{"compound": "Cr2Co", "space_group": "I4/mmm", "system": "(101) face, 9.4 Å film", "method": "hybrid DFT (HSE06)", "remark": "doubtful: it includes the strain energy of another functional's geometry", "E_surf [J/m2]": 3.62}
{"compound": "MgNb2S4", "space_group": "Pnnm", "system": "(001) surface, 6.7 Å film", "method": "DFT (PBEsol)", "E_surf [J/m2]": 1.66}
{"compound": "BaAsF", "space_group": "Cmcm", "system": "(001) face, 6.5 Å film", "method": "r2SCAN+SOC", "remark": "doubtful: it includes the strain energy of another functional's geometry", "E_surf [J/m2]": 0.52}
{"compound": "ScPd4As2", "space_group": "P42/mnm", "method": "DFT-LDA", "DOS within ~0.4 eV of EF [states/eV per atom]": 0.615}
{"compound": "Ba2In2Bi2P", "space_group": "C2/m", "system": "Sb substitutional on Bi (SbBi), 1 in 8", "method": "PET-OMat-S (machine-learned potential)", "substitutional energy [eV]": -0.07}
{"compound": "MoFe4Pt", "space_group": "F-43m", "system": "neutral Mo vacancy, 24-atom cell", "method": "DFT (PBEsol)", "remark": "doubtful", "DOS within ~0.4 eV of EF [states/eV per atom]": 0.912, "spin polarization ratio near the Fermi energy [%]": -0.95, "net μ_spin per cell [μ_B]": 27.68, "largest single-site spin moment (m_max) [μ_B]": 1.863}
{"compound": "SnGeO3", "space_group": "R-3", "system": "isolated sheet, 2 layers", "method": "rVV10", "IP [eV]": 5.32}
{"compound": "Mn2FePtNi2", "space_group": "P4mm", "method": "DFT (PBEsol)", "lowest ω_opt(Γ) (< 0 if imaginary) [cm^-1]": 85.27}
{"compound": "LaPd6In", "space_group": "P4/mmm", "system": "neutral Pd vacancy (VPd) (next to 2 In, 2 La and 8 Pd), 32-atom cell", "method": "r2SCAN+SOC", "calculated HOMO-LUMO energy gap ΔEHL [eV]": 0.000}
{"compound": "L12 Ag3In", "system": "vanadium substitutional on Ag, 1 in 24", "method": "hybrid DFT (HSE06)", "DOS within ~0.4 eV of EF [states/eV per atom]": 0.309, "spin polarization ratio near the Fermi energy [%]": 4.76, "net μ_spin per cell [μ_B]": 2.967, "largest single-site spin moment (m_max) [μ_B]": 3.011}
{"compound": "ZrPd14In", "space_group": "P4/mmm", "system": "neutral Zr-on-Pd antisite (ZrPd) (site 2 of 5), 32-atom cell, from the pure elements", "method": "DFT (PBEsol)", "defect formation energy [eV]": -3.26}
{"compound": "1T-niobium disulfide", "system": "C substitutional on S (CS), 5.56% C", "method": "DFT (r2SCAN)", "DOS within ~0.4 eV of EF [states/eV per atom]": 0.473}
{"compound": "Sr6AuN", "space_group": "C2/m", "system": "neutral Sr vacancy (9-fold site), 32-atom cell", "method": "SOGGA", "DOS within ~0.4 eV of EF [states/eV per atom]": 0.802}
{"compound": "AlSCl", "system": "neutral Cl-on-S antisite in a sheet, 36-atom cell, from the pure elements", "method": "DFT (r2SCAN)", "defect formation energy [eV]": 2.58}
{"compound": "ordered Hf0.6Zr0.4SSe", "space_group": "Cm", "method": "r2SCAN+rVV10", "remark": "doubtful", "conduction-band effective mass [m0]": 0.56}
{"compound": "Pb3Sn3SeTe5", "space_group": "P2/m", "system": "Al substitutional on Pb (AlPb) (next to 6 Te), 1 in 6", "method": "hybrid DFT (HSE06)", "calculated HOMO-LUMO energy gap ΔEHL [eV]": 0.000}
{"compound": "ordered CdSe0.5S0.5", "space_group": "Pmc21", "method": "DFT (PBEsol)", "calculated E_gap [eV]": 0.76}
{"compound": "CaPtSiGe2", "space_group": "I4mm", "system": "Sc substitutional on Ca (ScCa), 1 in 5", "method": "DFT-LDA", "DOS within ~0.4 eV of EF [states/eV per atom]": 0.322}
{"compound": "CaC2N2S2", "space_group": "C2/c", "method": "DFT (PBEsol)", "volume [Å^3/atom]": 16.7, "observed": "volume 17.37 Å³/atom (diffraction)"}
{"compound": "Mg2ZrO4", "space_group": "C2/m", "method": "HISS", "calculated widest gap in the density of states around EF [eV]": 6.448, "calculated HOMO-LUMO energy gap ΔEHL [eV]": 6.448}
{"compound": "LaInAl", "space_group": "P31m", "system": "Ge substitutional on In (GeIn), 1 in 9", "method": "DFT (PBEsol)", "substitutional energy [eV]": 0.00}
{"compound": "CdSn4Te5", "space_group": "I4/m", "method": "DFT (r2SCAN)", "remark": "doubtful: it includes the strain energy of another functional's geometry", "E_f [eV/atom]": -0.28}
{"compound": "ZrNi4P2", "space_group": "P42/mnm", "system": "(001) face, 5.3 Å film", "method": "DFT (PBEsol)", "vacuum work function [eV]": 4.54}
{"compound": "CrSb3S8", "space_group": "R-3m", "system": "isolated sheet, 1 layer", "method": "PBEsol+DMFT", "maximum long-time d-shell magnetic moment in the paramagnetic phase [μ_B]": 2.138, "largest equal-time local magnetic moment of any d shell [μ_B]": 2.710}